Compound, Symmetry, Case, Method, Remark, Result, experiment
CdMnSe2, Cm, "+1.6% biaxial strain in the (001) plane, other dimensions held", r²SCAN, -, magnetic moment per atom 0.00 μB per atom, -
Gd3SbO3, C2/m, at 20 GPa, PBEsol, not the ground state, d_max from Gd to its first coordination shell 2.515 Å; relative volume variation -15.94 %, -
Mg2In3MnS8, R-3m, at 1 GPa, CHGNet 0.3.0 (machine-learned potential), -, volume per atom 21.8 Å³/atom, -
Mg2SbN3, C2/c, -, r²SCAN, doubtful, ΔH_f -0.52 eV atom⁻¹, -
β-InSe, P6_3/mmc, initially P63/mmc, vdW-DF3-opt2, -, volume per atom 29.8 Å³/atom, -
Ge8SiC7, P3m1, +0.8% biaxial strain in the (0001) plane, r2SCAN+rVV10, -, cell length a 2.946 Å; cell length c 29.46 Å; volumetric mass density 5.199 g/cm³; avg. NN distance r_NN 1.893 Å; shortest C nearest-neighbour distance 1.572 Å; d_max from C to its first coordination shell 1.976 Å, -
Rb4AuI2Cl, Cmmm, -, HSE06, -, energy relative to the ordered P2/m structure 9.296 meV atom⁻¹, -
Bi2Sb4Se9, P-1, -, r2SCAN+D3(BJ), -, volume per atom 27.8 Å³/atom, -
intermetallic Hf2MnAu9, P4/mmm, -, LDA, -, magnetic moment per atom 0.38 μB per atom, -
calcium ruthenium arsenide (CaRuAs), P4/nmm, -, HSE06+D3(BJ), -, bulk modulus 103 GPa, -
strontium iridium oxide (Sr2IrO4), P4/mmm, (100) in-plane biaxial strain of -2%, MACE-MPA-0 (machine-learned potential), -, volume per atom 16.3 Å³/atom, unstrained Sr2IrO4 (I41/acd): volume 13.89 Å³/atom (diffraction)
intermetallic MgCo2Sn, P4/mmm, -, PBEsol, -, Debye temperature Θ_D from the average sound velocity 428.2 K, -